Computed values

Task: estimate the N12 result for Sn_Ca in post-titanite CaGe₂O₅ (1 in 4) (remark: doubtful).
Answer: calculated width of the largest electronic gap close to EF 1.206 eV

Task: estimate the HSE06 result for the (112̄0) face of BaCo₂F₆ (P3̄1m, trigonal) (5.3 Å film).
Answer: conduction band minimum below the vacuum level 2.23 eV

Q: What does r2SCAN give for the (110) surface of Nb8Rh (I4/mmm) (20.5 Å film)?
A: The E_surf is 2.53 J m-2.

Task: estimate the optB88-vdW result for InAlTe₃ (R3m, rhombohedral) (remark: without LO-TO splitting).
Answer: highest-frequency Γ mode without LO–TO splitting 257 cm-1

Task: estimate the r2SCAN+rVV10 result for Ag substituting for Cu (site 1 of 2) in Cu3PSe4 (Pmn21) (1 in 12).
Answer: substitution energy 0.23 eV

Q: What does HSE06 give for Zr₄GaGe₇ (C2, monoclinic)?
A: The average DOS within approximately ±0.4 eV of the Fermi level is 0.196 states/eV per atom.

Task: estimate the SevenNet-0 (machine-learned potential) result for a neutral Si vacancy (next to 2 C and 2 Ge) in SnSi7C2Ge6 (Imm2) (32-atom cell, from the pure elements) (remark: doubtful: it relaxed to a cell whose proportions differ from the given one's by over 8%).
Answer: defect formation enthalpy ΔHf 0.99 eV

Task: estimate the optB88-vdW result for the (001) surface of NbSn (Cmcm) (11.1 Å film).
Answer: work function Φ 3.99 eV

Task: estimate the r2SCAN result for Ta₆FeGa₂ (P6̄2m, hexagonal).
Answer: cell volume per atom 16.5 A^3/atom

Q: What does HSE06 give for S_Si in BaSi₂ (P4₃32, cubic) (1 in 32) (remark: doubtful: it includes the strain energy of another functional's geometry)?
A: The substitution energy is -0.57 eV.

Task: estimate the LDA result for La_Ba (site 2 of 2) in 6H-BaFeO₃ (P6₃/mmc, hexagonal) (1 in 6).
Answer: average DOS within approximately ±0.4 eV of the Fermi level 0.328 states/eV per atom, degree of spin polarisation around EF -60.63 %, M_tot per cell 19.04 μ_B and maximum local spin moment 3.406 μ_B

Q: What does r2SCAN give for the (100) face of BaCaSi (Pnma, orthorhombic) (8.4 Å film)?
A: The average nearest-neighbor distance ⟨dNN⟩ is 3.070 Å, the height difference between the highest and lowest nuclei in the film is 7.378 Å and the minimum atomic pair distance r_min is 2.875 Å.

Q: What does HISS give for the (110) surface of MnP-type PdGe (Pnma) (9.1 Å film)?
A: The work function Φ is 4.51 eV.

Q: What does WC give for Mo4AgCuAl10 (Pmmm)?
A: The average DOS within approximately ±0.4 eV of the Fermi level is 0.236 states/eV per atom.

Task: estimate the PBEsol result for Mg₃AuZn₈ (R3m, rhombohedral).
Answer: bulk elastic modulus 85 GPa

Task: estimate the r2SCAN+D3(BJ) result for Cuᵢ× in Pt₂S₃Se (P3m1, trigonal) (36-atom cell).
Answer: maximum change in position of a host atom 0.197 Å

Q: What does PBEsol give for the (112̄0) face of CaZnSi (P6₃/mmc, hexagonal) (4.2 Å film)?
A: The work function Φ is 3.29 eV.

Task: estimate the HSE06 result for Mn_Mo in A15 Mo₃Sn (Pm3̄n, cubic) (1 in 24) (remark: doubtful: it includes the strain energy of another functional's geometry).
Answer: substitution energy 0.52 eV

Task: estimate the PBEsol result for the (100) face of TaCo₅ (Cmmm, orthorhombic) (7.1 Å film).
Answer: E_surf 3.14 J m-2

Task: estimate the r2SCAN+D3(BJ) result for SbAs3 (Fdd2) (remark: doubtful: the cell and its end members may not have kept one structure).
Answer: mixing energy relative to Sb and As in the Imma structure 7.416 meV/atom

Q: What does CAM-B3LYP give for Ge_Si (site 4 of 4) in PtSi₄P₄ (P1, triclinic) (1 in 16) (remark: doubtful: the cell isn't fully relaxed)?
A: The calculated width of the largest electronic gap close to EF is 2.915 eV and the calculated highest occupied to lowest unoccupied eigenvalue gap is 2.915 eV.

Q: What does HSE06 give for AgCd₂AlS₄ (I4̄2m, tetragonal)?
A: The calculated width of the largest electronic gap close to EF is 2.464 eV and the calculated highest occupied to lowest unoccupied eigenvalue gap is 2.464 eV.

Task: estimate the PET-MAD-S 1.6 (machine-learned potential) result for Sr₂Sc₂Bi₂S (I4/mmm, tetragonal).
Answer: cell volume per atom 29.5 A^3/atom

Q: What does r2SCAN give for SnHgS2 (R-3m)?
A: The lattice parameter a is 3.659 Å, the unit cell dimension c is 27.39 Å, the mass density is 6.016 g cm⁻³, the average nearest-neighbor distance ⟨dNN⟩ is 2.846 Å and the minimum atomic pair distance r_min is 2.575 Å.

Task: estimate the HISS result for TiNb2Ru3 (P-3m1).
Answer: average DOS within approximately ±0.2 eV of the Fermi level 0.565 states/eV per atom

When Cu3V2O8 (P-1) is measured, the band gap is 2.18 eV (powder, diffuse reflectance).
Task: estimate the B3PW91 result for alpha-Cu₃V₂O₈ (P1̄, triclinic).
Answer: calculated width of the largest electronic gap close to EF 2.779 eV, calculated highest occupied to lowest unoccupied eigenvalue gap 2.779 eV and maximum local spin moment 0.719 μ_B

Task: estimate the r2SCAN+D3(BJ) result for Br_Te (site 4 of 4) in In₅Ga₃Te₄Se₄ (Pm, monoclinic) (1 in 8).
Answer: lattice parameter a 7.100 Å, b-axis lattice constant 4.076 Å, unit cell dimension c 17.29 Å, mean dopant–neighbour distance over the 3 closest atoms 2.767 Å and per-atom volume change ΔV/V0 -0.278 %

Q: What does SCAN+rVV10 give for InGa4AlAs6 (P3)?
A: The calculated Eg is 0.56 eV.

Task: estimate the PET-OMat-S (machine-learned potential) result for Hf_Ta (site 3 of 3) in Ta₅Ru₃ (P4/mmm, tetragonal) (1 in 20).
Answer: substitution energy -0.52 eV

Task: estimate the r2SCAN result for V_Mg× in MgLaPt (P31m, trigonal) (27-atom cell).
Answer: average nearest-neighbor outward relaxation at the defect site 0.009 Å and maximum change in position of a host atom 0.208 Å

Q: What does HSEsol give for V_Al× (site 1 of 2) in Sc₂GaAl₂N₅ (R3m, rhombohedral) (40-atom cell)?
A: The calculated width of the largest electronic gap close to EF is 0.897 eV and the calculated highest occupied to lowest unoccupied eigenvalue gap is 0.000 eV.

Q: What does HSEsol give for Ni₇GaAs₂ (I4/mmm, tetragonal)?
A: The average DOS within approximately ±0.4 eV of the Fermi level is 0.268 states/eV per atom.